First-principles data

## Se$_4$SnSr$_2$ in Ama2
r²SCAN+rVV10 results
elastic shear modulus: 17 GPa
tensile modulus: 43 GPa

## GaAl3O6 in R-3, interstitial Cu
r2SCAN results
ΔM$_{tot}$ of the cell on adding one Cu atom: 0.00 Bohr magnetons

## CoTe7S7O29(SO3) in P1
HSE06 results
computed energy gap: 1.80 eV

## Ca$_3$O$_9$Si$_2$Zr in P2$_1$/c
r2SCAN results
formation enthalpy: -3.40 eV/atom

## antifluorite Na$_2$O
r2SCAN results
bulk modulus K: 53 GPa
experiment: bulk modulus 55.6 GPa (synchrotron powder X-ray diffraction in a diamond anvil cell)

## I$_4$Na$_2$Zn in Pnma
r²SCAN+rVV10 results
elastic shear modulus: 6 GPa
tensile modulus: 17 GPa

## N$_{18}$W in P$\bar{3}$
r²SCAN+rVV10 results
magnetization M: 0.00 Bohr magnetons per atom

## AgNbRb$_2$S$_4$ in Fddd
an optimally tuned hybrid (PBE-based) results
tuned short-range Fock exchange fraction α: 26.8 %
spread Ω of the Wannier function used in the optimal tuning: 2.31 Å²